Simulation summary

magnesium dimolybdate in P2_1/c was studied in r²SCAN, where its energy of formation equals -2.32 eV per atom.
Within HSE06, Ca2BN2Cl in R-3m is found to have a theoretical band gap of 4.25 eV. When Ca2BN2Cl (Pnma) is measured, the band gap is 3.99 eV (powder, diffuse reflectance).
Within GGA-PBEsol, InTi3B in Pm-3m is found to have a volume of 15.7 Å³ per atom.
Within rev-vdW-DF2, HgPb2O2Cl2 in C2/m is found to have a volume of 22.0 Å³ per atom.
MoBaN2 in P4/nmm was studied in r²SCAN, where its volume equals 16.5 Å³ per atom.
Li3Be2N5 in Pc was studied in r²SCAN, where its theoretical least direct gap equals 2.95 eV.
Within r²SCAN+rVV10, LiAlC2O6 in R-3 is found to have an energy of formation of -2.15 eV per atom.
Within r²SCAN, from the optical spectrum, AuSrSi3 in I4mm is found to have a plasma energy of the free electrons of 5.13 eV.
W2In2O7 in P-1 was studied in r²SCAN, where its net moment equals 0.00 μB per atom.
Lu2BC2 in I4/mmm (wavelength: 633, thickness: 10) was studied in GGA-PBE, where its chroma C* equals 6, its share of sunlight that a flat surface absorbs equals 58 %, its share of daylight that a film 10 nm thick passes equals 44 % and its width of the hyperbolic range of photon energy equals 0.00 eV.
Within r²SCAN, La2CF in R-3m is found to have an energy above competing phases of 22 meV/atom.
Within r²SCAN+rVV10, GaInZnTe4 in I-4 is found to have a density of 5.64 g/cm³ and a cohesive energy of 2.94 eV/atom.
Within anisotropic Eliashberg theory in r²SCAN, InTh2 in I4/mcm is found to have a superconducting temperature by anisotropic Eliashberg theory in r2SCAN of 0.3 K.
Within r²SCAN+rVV10, Cs3InP2 in Ibam is found to have a density of 4.30 g/cm³, an energy above competing phases of -8 meV/atom and a cohesive energy of 2.55 eV/atom.
Within r²SCAN+rVV10, CsGaI4 in I-4 is found to have an energy of formation of -1.04 eV per atom.
Within r²SCAN, Y2CF in R-3m is found to have a net moment of 0.00 μB per atom.
Nb3Si2 in P4/mbm was studied in r²SCAN+rVV10, for the best-conducting or the mean polarisation, where its energy of the lowest plasmon for the best-conducting or the mean polarisation equals 20.65 eV.
NiZnCu10Te8 in P-4 was studied in r²SCAN, where its energy of formation equals -0.09 eV per atom.
Within r²SCAN+D4, ScSF in Pmmn is found to have a lowest optical vibration at Γ of 113 cm⁻¹ and a highest vibration at Γ, with the longitudinal shift of 513 cm⁻¹.
Within r²SCAN, Mg5CuHg3 in P-62m is found to have a volume of 19.6 Å³ per atom.
GaGe3Si6 in I-4m2 was studied in GGA-PBEsol, where its energy of formation equals 0.04 eV per atom.
Within GGA-PBEsol, PtZrP in P-6m2 is found to have a density of 10.59 g/cm³ and a states at Fermi level of 0.57 per eV per atom.
LiTiPdTl in F-43m was studied in r²SCAN, where its net moment equals 0.00 μB per atom.
Pb2PoTe in R-3m was studied in r²SCAN+rVV10, where its net moment equals 0.00 μB per atom.
Within r²SCAN, for one domain at 0 K, BeSrRbF5 in P3m1 is found to have a size of the longitudinal piezoelectric coefficient d along c of 1.2 pC/N.
germanium(II) telluride in Imm2 was studied in HSE06, where its theoretical band gap equals 0.71 eV. Measurements on GeTe (distorted rock salt, R3m) find a band gap of 0.6 eV.
Be2Pd2Ni in I4/mmm was studied in GGA-PBE, where its spin polarisation of the current, negative for the minority spin equals 0.0 %.
Within PBEsol, quasi-harmonic to first order, Al2YSi2 in P-3m1 is found to have a mean linear thermal expansion at 300 K by PBEsol of 10.1 10⁻⁶/K, a mean linear thermal expansion from 300 to 1000 K by PBEsol of 11.0 10⁻⁶/K, a mean Grüneisen parameter at 300 K by PBEsol of 1.31 and a thermal pressure coefficient at 300 K by PBEsol of 2.45 MPa/K.
Within r²SCAN, InLuK2Se4 in R-3m is found to have a net moment of 0.00 μB per atom.
Within linear response in PBEsol, PbHgLi2 in P4/mmm is found to have an electron-phonon coupling λ of 0.69.
Within Boltzmann equation in PET-MAD, on a structure that the potential relaxed and DFT didn't, CuBS2 in I-42d (temperature: 300) is found to have a mean lattice thermal conductivity at 300 K by the Boltzmann equation in a learned potential of 10.39 W/(m K), a lattice thermal conductivity in its best direction at 300 K by the Boltzmann equation in a learned potential of 11.59 W/(m K), a lattice thermal conductivity in its worst direction at 300 K by the Boltzmann equation in a learned potential of 9.79 W/(m K), a ratio of the best direction's lattice thermal conductivity to the worst's at 300 K by the Boltzmann equation in a learned potential of 1.18, a mean lattice thermal conductivity with one isotope of each element at 300 K by the Boltzmann equation in a learned potential of 10.54 W/(m K) and a mean width of the phonons, as a share of their frequency, at 300 K by the Boltzmann equation in a learned potential of 1.6 %.
tantalum dioxide fluoride in P4/mmm was studied in r²SCAN, of the electrons alone, at long wavelengths, where its birefringence equals 0.592 and its refractive index equals 2.043.